When Ni9Se2S6 (I4/mmm) is calculated with DFT-PBE, the ΔHf is -0.36 eV/atom.

When GdTaN2 (P63/mmc) is calculated with DFT-PBE, the net magnetization is 0.00 μB/atom.

We ran DFT-HSE06 on K2MgSiS4 (I-42m) and found that its calculated smallest direct band-gap energy Eg,dir is 4.89 eV.

We ran PBE+U on CdMn4O5 (I-4) and found that its largest local moment is 4.06 Bohr magnetons, its saturation magnetization is 0.00 T and its energy by which FM order is favored over the best competing order is -92 meV per magnetic atom.

When GdTi3(BO3)4 (R32) is calculated with DFT-r2SCAN, the crystal density is 4.28 g/cm³, the decomposition energy ΔEd (compound minus competing phases) is 36 meV/atom and the cohesive energy (E_coh) is 6.81 eV/atom.

When Rb3SiS3 (C2/m) is calculated with r2SCAN+rVV10, the ΔHf is -1.34 eV/atom.

We ran DFT-HSE06 on La2CoCrO6 (P2_1/c) and found that its calculated bandgap is 3.02 eV.

We ran r2SCAN+rVV10 on IO3 (R-3) and found that its volume is 12.4 Å^3/atom.

When Ca2MnO3 (Fddd) is calculated with DFT-r2SCAN, the net magnetization is 0.00 μB/atom.

When Th3NbInSn4 (Cmcm) is calculated with PBEsol, fully quasi-harmonic, the fully quasi-harmonic average linear thermal expansivity at 300 K using the PBEsol functional is 9.9 ppm/°C.

We ran r2SCAN+U on iron monoxide (FeO) (I4_1md) and found that its largest local moment is 3.48 Bohr magnetons, its saturation magnetization is 0.00 T and its energy by which FM order is favored over the best competing order is -11 meV per magnetic atom. When FeO (Fm-3m) is measured, the ordered moment is 4.03 μB (for Fe, for the composition Fe₀.₉₉O, at 8 K, by neutron diffraction, on a powder).

We ran DFT-PBE on BaGdCuTe3 (Cmcm) and found that its net magnetization is 0.00 μB/atom.

We ran r2SCAN+rVV10 on Na3B3O4(OH)4 (Cc) and found that its ΔHf is -2.02 eV/atom.

When ZrMnIr2 (Pmmm) is calculated with DFT-r2SCAN, the Young's modulus of elasticity is 222 GPa.

When corundum-type diindium trioxide (R-3c) is calculated with DFT-PBE, the net magnetization is 0.00 μB/atom.

When Hf3Co8Ni12B6 (Fm-3m) is calculated with DFT-r2SCAN (remark: the magnetic order is undecided), the net magnetization is 0.27 μB/atom.

We ran DFT-r2SCAN on KNaRu4As4 (P4/mmm) and found that its net magnetization is 0.00 μB/atom.

When Lu2HgF8 (Cm) is calculated with DFT-r2SCAN, the net magnetization is 0.00 μB/atom.

We ran evGW0 on Cs2NaVTe4 (C2) and found that its calculated bandgap is 2.15 eV.

We ran DFT-HSE06 on Cs5I4Br (I4/m) and found that its calculated bandgap is 4.87 eV.

We ran DFT-r2SCAN on NaYGeO4 (Pnma) and found that its ΔHf is -2.69 eV/atom.

We ran DFT-PBE on BaPdF2 (Fm-3m) and found that its crystal density is 6.82 g/cm³, its decomposition energy ΔEd (compound minus competing phases) is 828 meV/atom and its cohesive energy (E_coh) is 4.07 eV/atom.

When Pb4Cu3TcO12 (R3) is calculated with DFT-r2SCAN, the crystal density is 8.83 g/cm³, the decomposition energy ΔEd (compound minus competing phases) is 118 meV/atom, the cohesive energy (E_coh) is 4.18 eV/atom and the N(EF) is 0.08 per eV per atom.

We ran r2SCAN+rVV10 on lead monoselenide (PbSe) (P6_3/mmc) and found that its volume is 35.4 Å^3/atom. In experiments on PbSe (Fm-3m), the volume is 28.71 Å³/atom (diffraction).

We ran vdW-DF-cx on AgBiOSe (P4/nmm) and found that its crystal density is 9.17 g/cm³ and its decomposition energy ΔEd (compound minus competing phases) is -10 meV/atom.

When quadruple perovskite Cu3CdMn4O12 is calculated with DFT-PBE, the volume is 9.5 Å^3/atom.

When K3P7S19 (P2_1) is calculated with r2SCAN+rVV10, the crystal density is 2.23 g/cm³, the decomposition energy ΔEd (compound minus competing phases) is 19 meV/atom and the cohesive energy (E_coh) is 3.45 eV/atom.

When copper(II) hexafluorozirconate (CuZrF6) (P-1) is calculated with r2SCAN+rVV10, the volume is 13.2 Å^3/atom.

We ran DFT-HSE06 on caesium tellurite (Cs2TeO3) (P321) and found that its calculated bandgap is 4.71 eV.

When MgTh2N3I (P-3m1) is calculated with r2SCAN+rVV10, the calculated bandgap is 1.95 eV.

We ran r2SCAN+U on RbKMnBr5 (Pmmm) and found that its net magnetization is 0.00 μB/atom.

When Gd2Y3P4 (R-3m) is calculated with r2SCAN+rVV10, the net magnetization is 0.00 μB/atom.